Computed values

GGA-PBEsol run on HfLu2Au (P4/mmm) finished: elastic modulus C13 = 70.31 GPa, elastic modulus C33 = 125.9 GPa, elastic modulus C44 = 60.37 GPa, Poisson's ratio (Hill) = 0.286, longitudinal wave speed cL in a polycrystal = 3.296 km s⁻¹, transverse wave speed cT in a polycrystalline solid = 1.805 km s⁻¹
PET-OMAD-S (machine-learned potential) run on MgPb₄TeS₃Se (Cm, monoclinic) finished: transverse wave speed cT in a polycrystalline solid = 1.745 km s⁻¹, Debye temperature (elastic) = 195.3 K
SevenNet-0 (machine-learned potential) run on Ni2AgAl (Fmmm) finished: volume per atom = 13.1 A^3/atom
HSE run on AuSiAs (R3m, rhombohedral), +1.5% uniaxial strain parallel to [11-20] finished: calculated band gap = 1.32 eV
r²SCAN run on BaAg₂GaGe (I-4m2, tetragonal) finished: ΔHf = -0.24 eV per atom
GFN1-xTB (tight binding) run on ordered AlP₀.₇₅Sb₀.₂₅ (Amm2, orthorhombic), -3.6% uniaxial strain parallel to [100] finished: strain energy Es = 9.404 meV per atom, uniaxial tensile stress (negative in compression) = -3.905 GPa
r²SCAN run on β-cristobalite SiO₂ (I-42d, tetragonal), +4.5% equibiaxial strain in (100) finished: volume per atom = 16.7 A^3/atom; vs measured: unstrained SiO2 (P3221): volume 12.55 Å³/atom (diffraction)
PET-MAD-S 1.6 (machine-learned potential) run on PbCd₂SSe₂ (P-3m1, trigonal) (remark: without LO-TO splitting) finished: highest optical phonon frequency at Γ = 221 cm^-1